[PBE+D3(BJ)] orthorhombic Al2AsNO8 (space group P222) (remark: doubtful): hole mass (harmonic mean over directions) = 5.834 m_e
[PBEsol] orthorhombic TiMoSi4 (space group Amm2), +1.2% isotropic strain within the (100) plane: density of states within about 0.2 eV of the Fermi level = 0.599 states/eV per atom, energy relative to the unstrained cell = 1.890 meV/atom, mean in-plane stress, positive in tension = 2.063 GPa
[PET-OMat-S (machine-learned potential)] PdAs2 (space group C2/c): bulk modulus = 75 GPa
[PBE+U] hexagonal Fe2S3O9 (space group P6_3/m): net moment = 0.00 μB per atom
[revTPSS] GaVO4 (space group Cmmm), at 15 GPa: calculated smallest direct gap = 0.526 eV
[GFN1-xTB (tight binding)] anatase titania, +0.5% isotropic strain within the (110) plane: energy relative to the unstrained cell = 0.355 meV/atom, mean in-plane stress, positive in tension = 1.100 GPa
[r2SCAN] NiPO3, sheet, same cell size and shape as TiPO3: largest spin moment on one atom = 1.663 μB
[rev-vdW-DF2] WZr2SnSe8 (space group Pm), at 4 GPa: density of states within about 0.4 eV of the Fermi level = 0.338 states/eV per atom
[PET-MAD-S 1.6 (machine-learned potential)] SnSi7 (space group P3m1), on the lattice of GeSi7 (remark: without LO-TO splitting): top optical phonon = 530 cm⁻¹
[PBEsol] orthorhombic GeSi2O6 (space group C222), uniaxially strained by +1.6% along [001]: calculated smallest direct gap = 4.396 eV
[PET-MAD-S 1.6 (machine-learned potential)] TlI (space group F-43m) (remark: doubtful: it includes the strain energy of another functional's geometry): energy relative to the CsCl type structure = 143.2 meV/atom
[PBEsol] trigonal As3Se2S (space group P-3m1), pressurized to 20 GPa: change in volume = -18.44 %
[PET-MAD-S 1.6 (machine-learned potential)] SnZr2MoS8 (space group P3m1) (remark: doubtful: it includes the strain energy of another functional's geometry): energy of formation = -1.15 eV per atom
[PET-OMat-S (machine-learned potential)] CdCo3O4 (space group Cm) (remark: not the ground state): volume = 13.4 Å³ per atom
[PBEsol] tetragonal lead titanium oxide, +3% (110) biaxial strain, out-of-plane dimension fixed: static permittivity = 66.4 [experimental value: unstrained PbTiO3 (perovskite, P4mm): static permittivity = 200 (approximate value)]
[PBE] tetragonal CaRuO2Te (space group P4/mmm): volume = 18.2 Å³ per atom
[HSE06@PBE] monoclinic Mo4S3Se4Te (space group Pm): calculated band gap = 1.10 eV
[LDA] tetragonal ordered Hf0.5Zr0.5N (space group P4/mmm), +2.4% isotropic strain within the (001) plane: density of states within about 0.2 eV of the Fermi level = 0.320 states/eV per atom, mean Fermi velocity = 9.873 10⁵ m/s
[HSE06] trigonal ordered Mg0.5Zn0.5Se (space group P3m1), ordered, space group P3m1, 25% unlike pairs: calculated band gap = 2.65 eV
[SevenNet-0 (machine-learned potential)] In5Ga2PAs6 (space group R3m): bulk modulus = 48 GPa
[WC] rhombohedral SrPbCl4 (space group R-3m), uniaxial ε_[11-20] = +4.5%, ε⊥ = 0: calculated smallest direct gap = 4.062 eV
[PET-OMat-S (machine-learned potential)] hexagonal NaSb (space group P6_3/mmc), optimized from the NiAs prototype: energy relative to the P21/c structure = 468.4 meV/atom
[PET-MAD-S 1.6 (machine-learned potential)] orthorhombic GaAl2N3 (space group Immm): volume = 8.6 Å³ per atom
[GFN1-xTB (tight binding)] beta-silicon nitride (space group P6_3/m), uniaxially strained by +2% along [11-20]: energy relative to the unstrained cell = 3.290 meV/atom, uniaxial stress, positive in tension = 4.702 GPa
[PBEsol] CoNi3Si2 (space group P21/m), +3.6% biaxial strain in the (001) plane: volume = 11.0 Å³ per atom
[PBE] orthorhombic Ge2N2O (space group Cmc2_1), uniaxially strained by +2.4% along [001]: volume = 14.5 Å³ per atom [experimental value: unstrained Ge2N2O (Cmc21): volume = 13.68 Å³/atom (diffraction)]
[PBE0@PBE] monoclinic InAl2BN4 (space group Cm), pressurized to 6 GPa: calculated band gap = 3.91 eV
[PBE] Mg2Zn3O5 (space group R-3m), +2% uniaxial strain along [11-20]: mean electron mass = 0.24 electron masses
[PBE] trigonal B5AlN6 (space group P31m): calculated smallest direct gap = 5.155 eV
[PBE] YGe2TaO6 (space group Fm-3m), on the lattice of ScGe2TaO6 (remark: doubtful): hole mass (harmonic mean over directions) = 0.482 m_e
[r2SCAN] HfZrTi2Si2Ge2 (space group Pm), -1% biaxial strain in the (100) plane: longest distance from Ti to its first shell of neighbours = 2.910 Å, strain normal to the (100) plane = 0.880 %
[PET-OMat-S (machine-learned potential)] hexagonal LaPd2In (space group P6_3/mmc), pressurized to 4 GPa: volume = 21.5 Å³ per atom [experimental value: LaPd2In (P63/mmc) at ambient pressure: volume = 21.84 Å³/atom (293 K, diffraction)]